## ZnCdSeTe [No. 25], +2% uniaxial strain along [010], other dimensions held
HSEsol results
calculated minimum direct energy gap: 1.351 eV

## PtPdSi [F-43m], +3% uniaxial strain along [001], other dimensions held
DFT-LDA results
N(E) within ~0.2 eV of EF: 0.397 states/eV per atom
average Fermi velocity: 7.175 10⁵ m/s
strain-induced change in total energy: 5.567 meV per atom
uniaxial stress (tension positive): 4.803 GPa

## GeSiO4 [P-421m], +2.4% biaxial strain in the (100) plane
DFT (PBEsol) results
harmonic mean of the directional hole effective masses: 1.391 mₑ
⟨σ∥⟩ (tension positive): 11.34 GPa

## wurtzite ZnSe [No. 186]
WC results
calculated minimum direct energy gap: 1.415 eV
experiment: band gap 2.8 eV (wurtzite, 0 K, direct)

## TaVO5 [No. 6], at 1.5 GPa
r2SCAN+rVV10 results
calculated bandgap: 1.2 eV

## L12 TiZn3 [Pm-3m]
rSCAN results
N(E) within ~0.2 eV of EF: 0.770 states/eV per atom
average Fermi velocity: 3.726 10⁵ m/s

## ordered KCl0.75Br0.25 [No. 166]
r2SCAN meta-GGA results
formation energy from the elements: -2.2 eV per atom

## GaSnO2 [No. 166], at 7.5 GPa
r2SCAN meta-GGA results
N(E) within ~0.2 eV of EF: 0.088 states/eV per atom

## NbSiC2 [No. 6]
PET-MAD-S 1.6 (machine-learned potential) results
min. optical phonon freq. at Γ (imag. as negative): 85.89 cm⁻¹

## K3TaNb2O9 [No. 38], +4.5% biaxial strain in the (100) plane
MACE-MPA-0 (machine-learned potential) results
average volume per atom: 14 Å3/atom

## NbP [No. 109]
PET-OMat-S (machine-learned potential) results
elastic stiffness c44: 109.9 GPa
Poisson's ratio (Voigt–Reuss–Hill average): 0.251
longitudinal wave velocity of the polycrystalline aggregate: 7.136 km/s
speed of sound (shear waves, polycrystal): 4.112 km/s
Debye temperature from elastic constants: 537.6 K
experiment: C44 109 GPa (tetragonal non-centrosymmetric, single crystal, 77 K, ultrasound pulse-echo)

## Na2Si2O5 [No. 123], +0.5% biaxial strain in the (100) plane
DFT (PBE) results
average volume per atom: 10 Å3/atom
experiment: unstrained Na2Si2O5 (P21/c): volume 13.09 Å³/atom (diffraction)